Simulation summary

Q: What does r²SCAN give for β-MoB (space group Cmcm) (+0.5% biaxial strain in the (100) plane)?
A: The cell volume per atom is 10.4 A^3/atom.
Experiment gives unstrained MoB (I41/amd) a volume of 10.23 Å³/atom (diffraction).

Task: estimate the HSE06 result for GaZnAg2Y4 (space group No. 166) (applied [1-100]–[11-20] shear of +1.12%).
Answer: computed band gap 0.00 eV

Q: What does r²SCAN give for SnBa3F2 (space group No. 63) (at 1 GPa)?
A: The onset of the high-absorption region (α ≥ 10/μm) is 1.290 eV, the R at 589 nm is 39.68 %, the refractive index n (λ = 589 nm) is 3.097, the absorption index k at 589 nm is 1.937, the refractive index n (λ = 193 nm) is 0.749 and the absorption index k at 193 nm is 0.833.

Task: estimate the r²SCAN result for Co2C (space group No. 58) (under uniaxial strain of +0.8% in the [001] direction).
Answer: lattice constant a 4.310 Å, lattice parameter b 4.317 Å, lattice parameter c 2.883 Å, crystallographic density D_x 8.041 g cm⁻³, average distance from each atom to its closest neighbor 1.882 Å and minimum first-shell distance around C 1.882 Å
When Co2C (Pnnm) is measured, a = 4.447, b = 4.371, c = 2.897 Å (X-ray powder diffraction, on the paper's own axes). When unstrained Co2C (Pnnm) is measured, the density is 7.76 g/cm³.

Q: What does MACE-MPA-0 (machine-learned potential) give for CdAg2Cl4 (space group No. 12) (remark: without LO-TO splitting)?
A: The maximum zone-center phonon frequency (no LO-TO splitting) is 241 cm⁻¹.

Q: What does PBEsol give for Co5WTa2 (space group No. 47) (at 8 GPa)?
A: The cell volume per atom is 12.0 A^3/atom.

Task: estimate the PBEsol result for AlCuMg2Se4 (space group No. 82) (at 6 GPa).
Answer: CBM effective mass 0.17 m_0

Q: What does PBEsol give for Cd4CuMnSc2 (space group No. 38)?
A: The density of states N(E) averaged over approximately E_F ± 0.2 eV is 0.684 states/eV per atom, the spin polarisation near the Fermi level is -16.29 % and the largest atomic spin magnetic moment is 3.307 μ_B.

Task: estimate the evGW0@r2SCAN result for Sr2GeF8 (space group No. 12).
Answer: computed direct gap E_g,dir 10.37 eV

Task: estimate the LDA result for Y4N2STeSe (space group P-1) (P-1 order with 60% unlike pairs) (remark: doubtful: it includes the strain energy of another functional's geometry).
Answer: energy difference ΔE with respect to the Cm ordered configuration 6.039 meV/atom

Task: estimate the r²SCAN result for Ba3As2Sb (space group No. 189).
Answer: crystallographic density D_x 4.866 g cm⁻³, average distance from each atom to its closest neighbor 3.036 Å, lattice constant a 8.972 Å, lattice parameter c 6.693 Å and average first-shell bond length around the Sb site 2.829 Å

Task: estimate the r²SCAN result for LiHf2Cl6 (space group P-31m) (at 0.5 GPa).
Answer: density of states N(E) averaged over approximately E_F ± 0.2 eV 0.787 states/eV per atom

Task: estimate the PBEsol result for FeLuSi (space group No. 62).
Answer: lowest q = 0 optical phonon frequency ν_opt (minus sign if imaginary) 96.10 cm⁻¹

Q: What does r²SCAN give for Al5Cu2NiPt2 (space group No. 8)?
A: The formation energy is -0.65 eV/atom.

Task: estimate the r²SCAN result for HfOS (space group No. 198) (under uniaxial strain of -3% in the [001] direction).
Answer: lowest q = 0 optical phonon frequency ν_opt (minus sign if imaginary) 104.9 cm⁻¹, orientationally averaged electronic relative permittivity ε_r,∞ 6.580 and static refractive index n(0) averaged over directions 2.565

Task: estimate the PBEsol result for V2U (space group No. 227).
Answer: elastic-constant Debye temperature T_D 263.8 K